| crystal | space group | system | theory | result | experiment |
|---|---|---|---|---|---|
| (10-10) MgS surface | No. 186 | 10.4 Å film | GGA-PBEsol | E_vac − E_CBM 3.65 eV | - |
| Hf2CO | No. 166 | - | GGA-PBEsol | lattice parameter along the a axis 3.230 angstrom; lattice parameter c 15.90 angstrom | - |
| AgReO4 | I41/a | - | MACE-MPA-0 (machine-learned potential) | E_form -1.43 eV atom⁻¹ | formation enthalpy -736.38 kJ/mol |
| anhydrite (CaSO4) | Cmcm | (100) surface, 3.5 Å film | PBE0@PBE | E_vac − E_CBM 1.24 eV | - |
| WGeSi | No. 107 | - | GGA-PBEsol | lattice parameter along the a axis 3.256 angstrom; lattice parameter c 7.997 angstrom; ρ 11.15 g cm⁻³; average nearest-neighbor distance 2.621 angstrom; avg. distance from W to its 10 NNs 2.657 angstrom | - |
| ordered Zn0.75Cd0.25Cl2 | No. 166 | - | r²SCAN+D3(BJ) | atomic volume 21.9 A^3/atom | - |
| WO2F2 | - | isolated sheet | GGA-PBEsol | ionization energy 8.72 eV | - |
| BiSb3Te6 | No. 6 | isolated sheet, 2 layers | HSE | theoretical min. direct gap 0.677 eV | bulk BiSb3Te6 (alloy, R-3m): band gap 0.17 eV (FTIR absorption edge) |